Computed values

When CuPrSrSe₃ in Pnma, no. 62 is calculated with HSE06 hybrid DFT (remark: 4f levels left out), the theoretical band gap is 1.80 eV.
When AlIn₁₅Sb₁₆ in Cm, no. 8 is calculated with HSE06 hybrid DFT, the theoretical band gap is 0.49 eV.
We ran HSE06 hybrid DFT on MnAs2O6 in P-31m and found that its theoretical band gap is 3.91 eV.
When ErNaF₄ in I4₁/amd, no. 141 is calculated with DD-r2SCANH (remark: 4f levels left out), the theoretical band gap is 12.68 eV.
When Cd₂TeSe in I-42d, no. 122 is calculated with r2SCAN meta-GGA, the theoretical band gap is 1.02 eV.
We ran HSE06 hybrid DFT on Sn₂TiO₄ in P4₂/mbc, no. 135 and found that its theoretical band gap is 1.98 eV. In the lab, Sn2TiO4 (P42/mbc) shows an optical gap of 1.5 eV (roughly, the onset of the photovoltage, at an unstated temperature, by surface photovoltage spectroscopy, on a powder).
When Ge₄Te₃Se in P-1, no. 2 is calculated with HSE06 hybrid DFT, the theoretical band gap is 0.86 eV.
When Zr₃NiN₃ in P4/mmm, no. 123 is calculated with r2SCAN meta-GGA, the theoretical band gap is 0.00 eV.
When Pt₂Ho₅Te₂ in Cmcm, no. 63 is calculated with HSE06 hybrid DFT (remark: 4f levels left out), the theoretical band gap is 0.00 eV.
When VLuO₄ in Cmcm, no. 63 is calculated with DD-RSH-CAM with spin-orbit coupling, the theoretical band gap is 6.68 eV. As measured, VLuO4 (I41/amd) has a band gap of 3.8 eV (single crystal).
When In₈As₇P in F-43m, no. 216 is calculated with HSE06 hybrid DFT, the theoretical band gap is 0.53 eV.
When Na₅P₃O₁₀ in C2/c, no. 15 is calculated with r2SCAN+rVV10, the theoretical band gap is 5.45 eV.
When BeFe₂V in Fm-3m, no. 225 is calculated with r2SCAN meta-GGA, the theoretical band gap is 0.00 eV.
When Ga₂SrSb₂O₇ in R32, no. 155 is calculated with HSE06 hybrid DFT, the theoretical band gap is 4.27 eV.
When HfSiO₄ in I4₁/amd, no. 141 is calculated with HSE06 hybrid DFT, the theoretical band gap is 7.28 eV. As measured, HfSiO4 (amorphous) has a band gap of 6.0 eV.
When Ta₃O₆N in Cm, no. 8 is calculated with HSE06 hybrid DFT, the theoretical band gap is 3.37 eV.
We ran DD-r2SCANH with spin-orbit coupling on Ag₂BaO₂ in I4₁/amd, no. 141 and found that its theoretical band gap is 3.47 eV.
When B20 RhSi in P2₁3, no. 198 is calculated with HSE06 hybrid DFT, the theoretical band gap is 0.00 eV.
When SnIn₃O₆ in R-3, no. 148 is calculated with HSE06 hybrid DFT, the theoretical band gap is 0.00 eV.
We ran r2SCAN+rVV10 on Tm10S19 in P42/n (remark: 4f levels left out) and found that its theoretical band gap is 0.73 eV.
We ran r2SCAN meta-GGA on CuPd₂Mg in I4/mmm, no. 139 and found that its theoretical band gap is 0.00 eV.
When Au₇Rh in Fm-3m, no. 225 is calculated with r2SCAN+rVV10, the theoretical band gap is 0.00 eV.
When V₈Ca₇NaO₁₆ in C2/m, no. 12 is calculated with HSE06 hybrid DFT, the theoretical band gap is 1.63 eV.
We ran HSE06 with spin-orbit coupling on SnAc₃Se₂ in C2/c, no. 15 and found that its theoretical band gap is 0.00 eV.
When SnCs₂P₂ in Ibam, no. 72 is calculated with HSE06 hybrid DFT, the theoretical band gap is 2.09 eV.
When GaMg₂SbN₄ in Pc, no. 7 is calculated with HSE06 hybrid DFT, the theoretical band gap is 2.92 eV.
When Ba2InTaO6 in Fm-3m is calculated with HSE06 hybrid DFT, the theoretical band gap is 5.91 eV.
We ran r2SCAN meta-GGA on Sc2FeAl8 in P4/mmm and found that its theoretical band gap is 0.00 eV.
We ran HSE06 hybrid DFT on chalcopyrite InLiS₂ in I-42d, no. 122 and found that its theoretical band gap is 3.31 eV. Measurements on InLiS2 (Pna21) find a band gap of 3.56 eV (295 K, optical transmittance).
We ran HSE06 hybrid DFT on Ag2CuSbS4 in I-42m and found that its theoretical band gap is 0.67 eV.
When MoVKO₆ in Pnma, no. 62 is calculated with HSE06 hybrid DFT, the theoretical band gap is 4.43 eV.
We ran HSE06 hybrid DFT on Ti₂HfO₆ in C2/m, no. 12 and found that its theoretical band gap is 4.69 eV.